Calculated properties

D03 Fe3Ga (space group Fm-3m), at a pressure of 6 GPa by WC → electronic density of states near the Fermi level (within about 0.2 eV) 0.892 states/eV per atom, ⟨vF⟩ 2.494 10⁵ m/s, degree of spin polarisation around EF -42.76 %, highest spin moment of any atom 2.414 Bohr magnetons [experimental value: Fe3Ga (Fm-3m) at ambient pressure: ordered moment = 2.5 μB (for Fe)]
VTiWSi6 (space group P2) by DFT-r2SCAN → electronic density of states near the Fermi level (within about 0.2 eV) 0.374 states/eV per atom
Ti6Al2C (space group P-62m), lattice fixed to that of Ti6Ga2C by GAM → electronic density of states near the Fermi level (within about 0.2 eV) 0.634 states/eV per atom
BaCrNiAs2 (space group I-4m2), at a pressure of 4 GPa by DFT-PBEsol → electronic density of states near the Fermi level (within about 0.2 eV) 0.516 states/eV per atom, degree of spin polarisation around EF 36.59 %, highest spin moment of any atom 1.938 Bohr magnetons
La2CuSi (space group Pmmm) by WC → electronic density of states near the Fermi level (within about 0.2 eV) 0.789 states/eV per atom
La2AgIn3 (space group P3m1) by AM05 → electronic density of states near the Fermi level (within about 0.2 eV) 0.334 states/eV per atom
MgTiAuPt (space group F-43m) by DFT-HSE06 → electronic density of states near the Fermi level (within about 0.2 eV) 0.564 states/eV per atom, ⟨vF⟩ 5.670 10⁵ m/s
Sc2Te (space group P4/nmm) by DFT-PBEsol → electronic density of states near the Fermi level (within about 0.2 eV) 0.970 states/eV per atom, polycrystalline shear modulus in the Voigt-Reuss-Hill approximation 36.80 GPa, E_VRH 92.01 GPa, stiffness matrix element C11 98.17 GPa, stiffness matrix element C12 55.91 GPa, stiffness matrix element C13 44.70 GPa
LiPdH (space group P4/mmm) by r2SCAN+SOC → electronic density of states near the Fermi level (within about 0.2 eV) 0.137 states/eV per atom
SrRuGa3 (space group I4mm) by AM05 → electronic density of states near the Fermi level (within about 0.2 eV) 0.543 states/eV per atom
Ta5Pt (space group C2/m) by DFT-r2SCAN → electronic density of states near the Fermi level (within about 0.2 eV) 0.601 states/eV per atom
ScZnGa5 (space group P4/mmm) by r2SCAN+SOC → electronic density of states near the Fermi level (within about 0.2 eV) 0.316 states/eV per atom
AuGaSSe (space group R3m) by HSE06+D3(BJ) → electronic density of states near the Fermi level (within about 0.2 eV) 0.369 states/eV per atom
Ti2NbCuAl4 (space group Pmmm) by DFT-PBEsol → electronic density of states near the Fermi level (within about 0.2 eV) 0.498 states/eV per atom, polycrystalline shear modulus in the Voigt-Reuss-Hill approximation 79.84 GPa, E_VRH 198.7 GPa, νH 0.244, longitudinal sound velocity vl (polycrystalline) 6.925 km s⁻¹, transverse sound velocity vt of the polycrystalline aggregate 4.029 km s⁻¹
Ir3Si (space group I4/mcm) by DFT-r2SCAN → electronic density of states near the Fermi level (within about 0.2 eV) 0.533 states/eV per atom, polycrystalline shear modulus in the Voigt-Reuss-Hill approximation 108.4 GPa, E_VRH 292.7 GPa, stiffness matrix element C11 485.0 GPa, stiffness matrix element C12 230.4 GPa, stiffness matrix element C13 240.7 GPa
MgSc2In (space group Cmcm) by DFT-HSE06 → electronic density of states near the Fermi level (within about 0.2 eV) 0.525 states/eV per atom, polycrystalline shear modulus in the Voigt-Reuss-Hill approximation 37.78 GPa, E_VRH 94.72 GPa, νH 0.254, longitudinal sound velocity vl (polycrystalline) 5.196 km s⁻¹, transverse sound velocity vt of the polycrystalline aggregate 2.985 km s⁻¹